Calculated properties

According to r2SCAN, TaWMoN3 in R3 (-1.5% biaxial strain in the (0001) plane) has an electronic density of states near the Fermi level (within about 0.2 eV) of 0.461 states/eV per atom, a strain energy E<sub>s</sub> of 10.71 meV per atom and an average of the two in-plane principal stresses (tension taken as positive) of -11.40 GPa.

According to LDA, NbZr<sub>3</sub>Si<sub>4</sub> in Pmmm, No. 47 (cell parameters taken from NbTi<sub>3</sub>Si<sub>4</sub>) has an electronic density of states near the Fermi level (within about 0.2 eV) of 0.500 states/eV per atom.

At the revTPSS level, Ti<sub>2</sub>CuAl in Cmmm, No. 65 shows an electronic density of states near the Fermi level (within about 0.2 eV) of 1.029 states/eV per atom and an average Fermi velocity of 3.027 10⁵ m/s.

According to PBEsol, MnO<sub>2</sub> (manganese dioxide) in P4<sub>2</sub>/mnm, No. 136 (cell parameters taken from ReO<sub>2</sub>) has an electronic density of states near the Fermi level (within about 0.2 eV) of 0.577 states/eV per atom, a spin polarization near E<sub>F</sub> of 85.70 % and a highest spin moment of any atom of 2.704 Bohr magnetons. As measured, unstrained MnO2 (P42/mnm) has an ordered moment of 2.34 μB (for Mn).